Computed values

We ran hybrid DFT (HSE06) on γ-CuBr [F-43m] and found that its calculated band gap is 2.2 eV. When CuBr (F-43m) is measured, the band gap is 2.94 eV (cubic, 293 K).

We ran hybrid DFT (HSE06) on Ga$_6$MoO$_{12}$ [#148] and found that its calculated band gap is 3.7 eV.

When Hg2ZnTe3 [Cc] is calculated with DFT (r2SCAN), the calculated band gap is 0.2 eV.

When La$_2$Si$_3$O$_9$ [#2] is calculated with hybrid DFT (HSE06), the calculated band gap is 6.2 eV.

We ran HSE06 with spin-orbit coupling on HgZnTeSe [#160] and found that its calculated band gap is 0.4 eV.

When CdBe$_2$Se$_3$ [#36] is calculated with hybrid DFT (HSE06), the calculated band gap is 3.4 eV.

When Sb2O3 [Pccn] is calculated with HSE06+D3, the calculated band gap is 2.7 eV. In the lab, it shows a band gap of 3.32 eV (powder, UV-Vis diffuse reflectance).

When Be$_2$PbSiP$_4$ [#82] is calculated with hybrid DFT (HSE06), the calculated band gap is 0.6 eV.